Li2F (P-3m1, #164) / GGA-PBE / formation energy -1.87 eV atom⁻¹
(100) orthorhombic perovskite LaGaO3 surface, 8.3 Å slab / GGA-PBEsol / ionization potential (IP) 6.03 eV
Ga2AlSb2As (Cm, #8) / optB88-vdW (remark: doubtful: it includes the strain energy of another functional's geometry) / enthalpy of mixing ΔH_mix from the Cm end members Ga2AlSb3 and Ga2AlAs3 18.55 meV atom⁻¹
InGa3AlPAs4 (Cm, #8) / vdW-DF / hole eff. mass (directional harmonic avg.) 0.321 m0
LiSb (P4/mmm, #123), Au_{Li}, substituted fraction x = 1/16 / GGA-PBEsol (remark: doubtful) / D(E) averaged from about 0.4 eV below to about 0.4 eV above EF 0.348 states/eV per atom
TiGeO4 (Cmmm, #65) / r²SCAN / calculated min. direct gap 1.609 eV
Mg2Cl3Br (P3m1), neutral Cl vacancy (site 2 of 3), 24-atom cell / PBE+D3(BJ) / total spin magnetic moment of the cell 1.005 μ_B / largest on-site spin moment 0.034 μ_B
Al2O3 (R3m, #160), Ge_{Al} (5-fold site), substituted fraction x = 1/14 / HSE / calculated width of the largest electronic gap close to EF 3.449 eV / calculated HOMO-LUMO gap 0.693 eV / largest on-site spin moment 0.304 μ_B [measured: undoped Al2O3 (R-3c): band gap 8.8 eV]
(100) HfNi2Si2 surface (I4/mmm, #139), 3.7 Å slab / r²SCAN / D(E) averaged from about 0.2 eV below to about 0.2 eV above EF 0.499 states/eV per atom
1T-SnS2, 2D slab, layer number N = 1 / PBE0@PBE / ionization potential (IP) 7.69 eV [measured: SnS2 (P-3m1): ionisation energy 6.44 eV (single crystal, 300 K, slight surface contamination, possible band bending, XPS)]
Y2ScAlN4 (Cm) / PET-OMat-S (machine-learned potential) / atomic volume 15.2 Å³ per atom
InSbTe3 (R3m, #160) / r2SCAN+rVV10 / calculated electronic band gap 0.00 eV
PdSe (P42/m, #84) / GGA-PBEsol (remark: doubtful: the average over energy may be far from the value at the Fermi level itself, and can even change the other way) / D(E) averaged from about 0.4 eV below to about 0.4 eV above EF 0.216 states/eV per atom
(100) CoPd surface (Pmmn, #59), 6.6 Å slab / GGA-PBEsol / surface energy γ 2.13 J m⁻²
MoTe4Br (P-1, #2), 2D slab, layer number N = 1 / r2SCAN+rVV10 / electron affinity χ 4.06 eV
(11-20) Pb4S3Se surface (R-3m, #166), 10.5 Å slab / GGA-PBE (remark: doubtful: so small a gap may close between the k-points) / calculated electronic band gap 0.05 eV
(100) body-centered tetragonal In surface, 16.8 Å slab / r²SCAN / surface energy γ 0.38 J m⁻² [measured: In (I4/mmm): mean surface energy 0.6 J/m²]
(100) CuInSe2 surface (Pmn21, #31), 6.2 Å slab / GGA-PBE / mean nearest-neighbor separation 2.456 Å / vertical distance between the film's topmost and bottommost nuclei 4.593 Å / minimum nearest-neighbour distance 2.382 Å
V6BiSb3 (R3m, #160) / DFT-LDA / D(E) averaged from about 0.4 eV below to about 0.4 eV above EF 0.835 states/eV per atom
chalcopyrite InGaP2 (I-42d, #122) / vdW-DF2 / calculated min. direct gap 1.220 eV [measured: Ga0.5In0.5P (alloy, F-43m): band gap 1.85 eV (direct)]
CoNiGeSi (Pmc21, #26) / GGA-PBE / atomic volume 12.7 Å³ per atom
WMo2S4TeSe, 2D slab / HSE (remark: doubtful: it includes the strain energy of another functional's geometry) / mixing energy relative to isostructural WMo2S4Se2 and WMo2S4Te2 sheets 7.416 meV atom⁻¹
(11-20) MgZnTe2 surface (P3m1, #156), 6.6 Å slab / GGA-PBEsol / electron affinity χ 3.41 eV
(100) ZrHfO4 surface (I-4m2, #119), 4.0 Å slab / HSE06@PBE / electron affinity χ 2.28 eV
Ba3NBi (P63/mmc) / GGA-PBEsol / calculated electronic band gap 0.74 eV
(11-20) InGaSb2 surface (P3m1, #156), 9.1 Å slab / HSEsol / calculated electronic band gap 1.44 eV [measured: bulk Ga0.5In0.5Sb (alloy, F-43m): band gap 0.43 eV]
Rb2Sn2O3 (R-3m, #166) / GGA-PBEsol / formation energy -1.49 eV atom⁻¹
Si / GFN1-xTB (tight binding) / polycrystalline longitudinal sound velocity 8.314 km/s / polycrystalline shear wave velocity 4.705 km/s / θD from the mean sound velocity 556.1 K [measured: longitudinal speed of sound 8.47 km/s, transverse speed of sound 5420 m/s (average value), Debye temperature 645 K (single crystal, 280 K)]
AlIn5Te3Se3, sheet / MACE-MPA-0+D3(BJ) (machine-learned potential) / mixing energy relative to isostructural In2TeSe and Al2TeSe sheets -1.295 meV atom⁻¹
Si2N2O, (110) film, about 9 Å thick / GGA-PBE / calculated min. direct gap 3.867 eV
GeSiO4 (P-421m), neutral O vacancy (next to 2 Ge and 1 Si), 24-atom cell / r²SCAN / calculated width of the largest electronic gap close to EF 3.356 eV / calculated HOMO-LUMO gap 3.356 eV
(001) alpha-cristobalite SiO2 surface, 5.3 Å slab / HSE06@PBE / electron affinity χ 3.82 eV [measured: SiO2 (amorphous): electron affinity 0.9 eV (298 K)]